- orthorhombic Ag2CdGeS4 (Pmn21), temperature: 300: Boltzmann equation in the hybrid HSE06 mean lattice thermal conductivity at 300 K by the Boltzmann equation in HSE06 1.17 W/(m K), lattice thermal conductivity in its worst direction at 300 K by the Boltzmann equation in HSE06 0.99 W/(m K), ratio of the best direction's lattice thermal conductivity to the worst's at 300 K by the Boltzmann equation in HSE06 1.31, mean width of the phonons, as a share of their frequency, at 300 K by the Boltzmann equation in HSE06 4.30 %, share of the lattice thermal conductivity that is tunnelling between modes at 300 K by the Boltzmann equation in HSE06 10.00 %
- β-Li2TiO3 (C2/c), temperature: 300: Boltzmann equation in the hybrid HSE06 mean lattice thermal conductivity at 300 K by the Boltzmann equation in HSE06 2.72 W/(m K), lattice thermal conductivity in its worst direction at 300 K by the Boltzmann equation in HSE06 2.04 W/(m K), ratio of the best direction's lattice thermal conductivity to the worst's at 300 K by the Boltzmann equation in HSE06 1.56, mean width of the phonons, as a share of their frequency, at 300 K by the Boltzmann equation in HSE06 7.83 %; vs experiment: thermal conductivity = 3 W/(m K) (polycrystal, 300 K, laser flash diffusivity and heat capacity)